First-principles data

* monoclinic Rb2CO3 [No. 14]: vdW-DF2 a-axis length 6.009 Å, b lattice parameter 10.392 Å, cell length c 7.248 Å, unit-cell angle β 98.30 °
* K2NiF4-type Ba2ZrS4: BEEF-vdW formation energy -2.0 eV per atom
* orthorhombic Cs2AgVS4 [No. 70]: optB86b-vdW formation energy -1.1 eV per atom
* jadarite NaLiHSiB3O8: vdW-DF3-opt2 bulk elastic modulus 59 GPa
* geversite (PtSb2): r2SCAN-L a-axis length 6.548 Å; vs experiment: a = 6.428 Å
* CsIO3 [R3m]: BEEF-vdW a-axis length 6.839 Å, cell length c 8.616 Å; vs experiment: a = 6.605 Å
* paraelectric CsH2PO4: rev-vdW-DF2 bulk elastic modulus 25 GPa
* cubic C [No. 227]: rev-vdW-DF2 TO phonon frequency at Γ 1296 cm⁻¹, longitudinal-optical (LO) phonon frequency at the Brillouin zone center 1296 cm⁻¹; vs experiment: zone-centre TO phonon 1332 cm⁻¹ (diamond, 12C isotope, Raman), zone-centre LO phonon 1332 cm⁻¹ (diamond)
* monoclinic Eu2O2(SO4) [No. 15]: B3LYP calculated smallest direct band-gap energy E_g,dir 2.82 eV
* monoclinic BiMnO3 [No. 15]: PBE+U (remark: without LO-TO splitting) highest phonon wavenumber at q = 0 (without LO–TO splitting) 555 cm⁻¹; vs experiment: highest zone-centre phonon 635 cm⁻¹ (monoclinic distorted perovskite, single crystal, 300 K, Raman)
* chalcopyrite CdGeAs2 [No. 122]: HSE06 hybrid DFT formation energy -0.1 eV per atom; vs experiment: formation enthalpy -64.8 kJ/mol
* Cs2TeI6 [Fm-3m]: r2SCAN0 calculated E_gap 2.6 eV; vs experiment: optical gap 1.59 eV (UV-vis reflectance)
* TlBiS2 [R-3m]: vdW-DF-cx a-axis length 4.090 Å, cell length c 21.933 Å; vs experiment: a = 4.104, c = 21.93 Å (X-ray diffraction)
* orthorhombic Sr4V2O4(Se2O5)(SeO3)4 [No. 43]: vdW-DF3-opt2 formation energy -1.9 eV per atom
* alpha-ThSi2-type LaSi2: rev-vdW-DF2 volume 22 Å³ per atom
* Li2In2SiSe6 [Cc]: r2SCAN meta-GGA a-axis length 12.759 Å, b lattice parameter 7.454 Å, cell length c 12.703 Å, unit-cell angle β 109.70 °; vs experiment: a = 12.621, b = 7.379, c = 12.58 Å (single crystal, 296 K, single-crystal diffraction, on the paper's own axes)
* LiBaF3 [Pm-3m], on the r2SCAN structure: G₀W₀@r2SCAN calculated E_gap 10.9 eV; vs experiment: optical gap 10.08 eV (single crystal, VUV absorption edge)
* CaC2-type SrC2: DFT (PBEsol) calculated smallest direct band-gap energy E_g,dir 2.26 eV
* orthorhombic GdPd [No. 63]: HSE06+D3 Gd spin moment 7.10 μ_B
* benitoite (BaTiSi3O9): LAK calculated E_gap 3.7 eV
* α-Hf: r2SCAN+D4 C33 205 GPa, C44 61.1 GPa, C66 60.3 GPa; vs experiment: C33 196.9 GPa (α, hcp, single crystal, 298 K, adiabatic), C44 55.7 GPa (hcp, 298 K), C66 51.9 GPa (hexagonal, single crystal, 298 K)
* beta-GaS [No. 194]: BEEF-vdW volume 24 Å³ per atom; vs experiment: volume 21.57 Å³/atom (diffraction)
* Ni3Sn-type LaAl3 [No. 194]: r2SCAN meta-GGA a-axis length 6.732 Å, cell length c 4.570 Å; vs experiment: a = 6.667, c = 4.616 Å (Ni3Sn type, X-ray powder diffraction)
* ε-FeSi [No. 198]: PBE+D3 formation energy -0.6 eV per atom; vs experiment: formation enthalpy -18.8 kcal/mol, or -0.408 eV/atom (293 K, aluminium solution calorimetry)